- Y2In2S (R-3m), +1% biaxial strain in the (0001) plane: DFT (PBEsol) volume 25.8 Å³ per atom
- Ga8P5Sb3 (Pm): r2SCAN meta-GGA volume 23.2 Å³ per atom
- YHfAs (No. 129): optB88-vdW volume 22.1 Å³ per atom
- AuIn5 (No. 123): DFT (PBEsol) volume 23.8 Å³ per atom
- α-SnS (No. 62): HSE06 hybrid DFT volume 25.3 Å³ per atom; vs experiment: volume 24.54 Å³/atom (diffraction)
- Li2GaBO4 (No. 82): optB86b-vdW volume 9.0 Å³ per atom
- double perovskite Ba2MgWO6 (Fm-3m): PET-OMAD-S+D3(BJ) (machine-learned potential) volume 12.9 Å³ per atom; vs experiment: volume 13.35 Å³/atom (diffraction)
- TaNiAs (No. 194): r2SCAN meta-GGA volume 14.4 Å³ per atom
- scheelite-type YVO4: SG4 volume 11.6 Å³ per atom; vs experiment: YVO4 (I41/amd): volume 13.28 Å³/atom (diffraction)
- Ga2AlSbTe3 (No. 8): r2SCAN+SOC volume 31.5 Å³ per atom
- NbPtCuAl (No. 216): r2SCAN meta-GGA volume 15.0 Å³ per atom
- La2CuAgPt4Zn4 (No. 10): vdW-DF3-opt1 volume 17.7 Å³ per atom
- PtTe (No. 166), -1.2% uniaxial strain along [1-100]: rev-vdW-DF2 volume 23.9 Å³ per atom; vs experiment: unstrained PtTe (R-3m): volume 22.65 Å³/atom (diffraction)
- CaN2Cl2 (No. 12): MACE-MPA-0+D3(BJ) (machine-learned potential) volume 27.1 Å³ per atom
- MnFe2Pt3 (No. 123): HSE03 (remark: not the ground state) volume 14.8 Å³ per atom
- TiMnRhSi (F-43m): DFT-LDA volume 12.1 Å³ per atom
- AgSi (No. 71): MACE-MPA-0 (machine-learned potential) volume 18.2 Å³ per atom
- LiCa2NS (No. 123): WC volume 17.4 Å³ per atom
- BiCrF6 (R-3): DFT (PBEsol) (remark: doubtful: two programs disagree under PBEsol) volume 15.3 Å³ per atom
- cinnabar-type CdTe: DFT-LDA volume 29.9 Å³ per atom; vs experiment: CdTe (F-43m): volume 34.01 Å³/atom (diffraction)
- NO2 (No. 2), at 4 GPa: optB86b-vdW volume 10.7 Å³ per atom; vs experiment: NO2 (P21/c) at ambient pressure: volume 13.54 Å³/atom (228 K, diffraction)
- Al2O3 (No. 194): PET-OMat-S (machine-learned potential) volume 9.3 Å³ per atom; vs experiment: Al2O3 (R-3c): volume 8.47 Å³/atom (300 K, diffraction)
- ordered GaAs0.5P0.5 (No. 115), 2 + 2 superlattice: GFN1-xTB (tight binding) volume 23.2 Å³ per atom
- Sr2ThLi2S5 (No. 12): HSE06 hybrid DFT volume 23.2 Å³ per atom
- GeFBr (No. 12): DFT-LDA volume 21.7 Å³ per atom
- L12-ordered Fe3Pt, -1.2% biaxial strain in the (110) plane: DFT (PBEsol) volume 12.2 Å³ per atom; vs experiment: unstrained Fe3Pt (Pm-3m): volume 14.49 Å³/atom (diffraction)
- Co2AlGe2 (P-3m1), +2% biaxial strain in the (0001) plane: HSEsol+SOC volume 13.1 Å³ per atom
- HfTi5C3 (No. 157): PET-OMAD-S (machine-learned potential) volume 13.5 Å³ per atom
- V2PdCuS4 (No. 164): DFT (PBEsol) volume 15.2 Å³ per atom
- AuIn2 (Fm-3m), +0.75% uniaxial strain along [110]: CHGNet 0.3.0 (machine-learned potential) volume 25.0 Å³ per atom; vs experiment: unstrained AuIn2 (Fm-3m): volume 22.91 Å³/atom (diffraction)
- ordered TaZr0.5Ti0.5Si (No. 12): r2SCAN-L volume 16.6 Å³ per atom
- Y2ZrScP2 (No. 71), +1.6% biaxial strain in the (001) plane: r2SCAN meta-GGA volume 21.3 Å³ per atom